Calculated properties

compound, symmetry, experimental value, theory, result
Ni2NaS3, No. 164, -, HSE06, theoretical E_g (direct) 1.21 eV
α-lanthanum dicarbide, -, volume = 16.95 Å³/atom (diffraction), "r2SCAN, at 300 K with vibrations", "mean atomic volume at T = 300 K (r²SCAN, lattice vibrations included) 17.33 Å³/atom"
KH4ClF4, No. 5, -, r2SCAN+rVV10, E_f -1.80 eV/atom
InCuCs2Cl6, No. 160, -, rev-vdW-DF2, V/N 28.7 Å³/atom
H3F6N, No. 4, -, the Bethe-Salpeter equation for an X-ray absorption spectrum (on r2SCAN's bands), N K-edge XANES first-peak cross section (BSE) 25.26 Mb
Rb2B4O7 (rubidium tetraborate), No. 43, -, r2SCAN+rVV10, E_f -2.55 eV/atom
CuNa2As, No. 63, -, r²SCAN, theoretical Kane energy parameter of the lowest vertical band-to-band transition 0.65 eV
GaBa3N3, No. 176, -, HSE06, theoretical E_g (direct) 1.28 eV